Calculations on K2TaNbO6 in Fm-3m (-2.4% (001) biaxial strain, out-of-plane dimension fixed) with DFT-PBE yield a calculated lowest direct bandgap of 1.868 eV.

Calculations on Ca2Mg4AsBi3 in Cm (+1.2% uniaxial strain along [001]) with DFT-PBE yield a m_h* (harmonic average over directions) of 0.102 m₀, a strain energy E_s of 0.764 meV atom⁻¹ and a longitudinal stress in uniaxial tension (+) or compression (−) of 0.722 GPa.

With DFT-PBEsol, we obtain for KNaAl2Te4 in I422 (+3% uniaxial strain along [001], other dimensions held) a calculated band gap of 1.42 eV.

With DFT (r2SCAN), we obtain for CuZr in Cm (+0.5% biaxial strain in the (001) plane) an electronic density of states near the Fermi level (within about 0.2 eV) of 0.888 states/eV per atom, a strain energy E_s of 0.400 meV atom⁻¹ and an average in-plane stress (tensile positive) of 0.764 GPa.

With SevenNet-l3i5 (machine-learned potential), we obtain for AgNiCu2 in P4mm an elastic tensor component C44 of 54.72 GPa, a Poisson's ratio (Voigt–Reuss–Hill average) of 0.366, a longitudinal acoustic velocity (polycrystalline average) of 4.526 km/s, a S-wave velocity of the polycrystalline material of 2.081 km/s and a Debye temperature from elastic constants of 294.5 K.

Calculations on Hg4SeTe3 in P-4m2 with PBEsol+D3(BJ) (remark: doubtful: it includes the strain energy of another functional's geometry) yield an E_f of -0.09 eV per atom.

Calculations on TiTaSi2 in Pmmm with DFT-PBE yield a lowest ω_opt(Γ) (< 0 if imaginary) of -53.23 cm^-1.

As measured, Ta5Si3 (I4/mcm) has a volume of 15.76 Å³/atom (diffraction). With DFT-PBE, we obtain for α-Ta5Si3 in I4/mcm a volume per atom of 16.0 Å^3/atom.

Calculations on Sn5Ge3O8 in P4mm (P4mm order with 17% unlike pairs) with rVV10 yield an E_f of -1.34 eV per atom.

With DFT-PBE, we obtain for CdInGaSe4 in I-4 (-4.5% (110) biaxial strain, out-of-plane dimension fixed) a calculated lowest direct bandgap of 0.972 eV.

Calculations on LaScSi2O7 in C2 ((010) plane strained biaxially by +2.4%) with PET-MAD-S 1.6+D3(BJ) (machine-learned potential) yield a volume per atom of 12.9 Å^3/atom.

With DFT-PBE, we obtain for InBAsP in Pmm2 (remark: without LO-TO splitting) an ω_max(Γ) of 590 cm^-1.

With DFT-PBEsol, we obtain for ZnSnN2 in R3m ((0001) plane strained biaxially by -2%) a strain energy E_s of 11.16 meV atom⁻¹ and an average in-plane stress (tensile positive) of -6.699 GPa.

Calculations on SnSiGe2 in Cm (+2% biaxial strain in the (001) plane) with GFN1-xTB (tight binding) yield a strain energy E_s of 6.596 meV atom⁻¹ and an average in-plane stress (tensile positive) of 2.073 GPa.

Calculations on CaNi4O8 in R-3m with DFT-PBE yield a cell length a of 5.740 Å, a cell length c of 16.73 Å, a calculated density of 4.204 g/cm^3, an average nearest-neighbor distance of 1.946 Å, a minimum first-shell coordination distance d_min of Ni of 1.898 Å and a d_max from Ni to its first coordination shell of 1.998 Å.

With PET-OMAD-S (machine-learned potential), we obtain for SbB2N3 in C2/m (remark: doubtful: it includes the strain energy of another functional's geometry) an E_f of -0.44 eV per atom.